Calculated properties

| Crystal | Space group | Case | Functional | Remark | Result | experiment |
|---|---|---|---|---|---|---|
| tetragonal Ni5Pt | P4/mmm | - | r2SCAN+rVV10 | - | electronic density of states near the Fermi level (within about 0.2 eV) 1.287 states/eV per atom; spin polarisation in the vicinity of the Fermi level -75.08 %; highest spin moment of any atom 0.816 μ_B | - |
| tetragonal Y2NBi(100) slab | P4/nmm | 9.0 Å film | DFT (r2SCAN) | - | γ_surf 1.08 J m-2 | - |
| trigonal TaTiSi | P31m | Ge_Si (6-fold site), 1 in 9 | DFT (PBEsol) | - | energy of substitution 0.42 eV | - |
| monoclinic HfSc5N4(100) slab | C2/m | 6.7 Å film | SG4 | - | electronic density of states near the Fermi level (within about 0.2 eV) 0.664 states/eV per atom | - |
| tetragonal Pd2Ti | I4/mmm | Ta_Pd, 1 in 18 | DFT (PBEsol) | - | electronic density of states near the Fermi level (within about 0.4 eV) 0.736 states/eV per atom | - |
| Sc5GaTe4 | I4/m | (110) surface, 12.9 Å film | hybrid DFT (HSE06) | doubtful: it includes the strain energy of another functional's geometry | γ_surf 0.52 J m-2 | - |
| orthorhombic zinc silicon nitride | Pna2_1 | Mn_Si, 1 in 8 | hybrid DFT (HSE06) | - | energy of substitution 4.53 eV | - |
| trigonal SnAlO3(10-11) slab | P-31m | 10.8 Å film | r2SCAN+D3(BJ)-ATM | - | VBM depth below vacuum 6.90 eV | - |
| SbTeSe | C2/m | (100) surface, 18.8 Å film | hybrid DFT (HSE06) | - | computed band gap Eg 0.00 eV | - |
| chalcopyrite silver gallium selenide | I-42d | - | hybrid DFT (HSE06) | - | isotropic shear modulus μ (Hill approximation) 19.58 GPa; Young's modulus (Voigt–Reuss–Hill average) 52.53 GPa; elastic tensor component C11 74.48 GPa; elastic tensor component C12 46.65 GPa; elastic tensor component C13 47.01 GPa; elastic tensor component C33 66.76 GPa | C11 = 80.1 GPa (inelastic neutron scattering), C12 = 51.6 GPa (inelastic neutron scattering), C13 = 52.6 GPa (inelastic neutron scattering), C33 = 70.7 GPa (inelastic neutron scattering) |
| ZnCuTi4 | - | (110) surface slab, about 10 Å thick, with Au for the outermost Cu | DFT (r2SCAN) | - | electronic density of states near the Fermi level (within about 0.2 eV) 0.697 states/eV per atom; spin polarisation in the vicinity of the Fermi level 11.32 %; highest spin moment of any atom 1.115 μ_B | - |
| trigonal HgLiCsF6 | P312 | neutral F_i, 27-atom cell | DFT (PBEsol) | doubtful: the cells may differ in a second way, such as a distortion that only some of them made, so their differences needn't come from the stated change | electronic density of states near the Fermi level (within about 0.4 eV) 0.462 states/eV per atom | - |
| La2Sb | P4/nmm | - | DFT (r2SCAN) | - | volume 33.5 A^3/atom | La2Sb (I4/mmm): volume = 32.32 Å³/atom (diffraction) |
| monoclinic BeLiN(001) slab | P2_1/c | 11.8 Å film | hybrid DFT (HSE06) | - | computed direct band gap 2.876 eV | - |
| tetragonal PtIr3Y2Si4 | P-4m2 | neutral Pt_Si (site 3 of 3), 30-atom cell | v2-sregTM | - | electronic density of states near the Fermi level (within about 0.4 eV) 0.494 states/eV per atom | - |
| wurtzite-derived Mg2PN3 | - | - | DFT (LDA) | - | computed largest spacing between adjacent energy levels near the Fermi level 3.770 eV; computed gap between the highest occupied and lowest unoccupied levels 3.770 eV | band gap = 5.3 eV (powder, N K-edge X-ray emission and absorption spectroscopy) |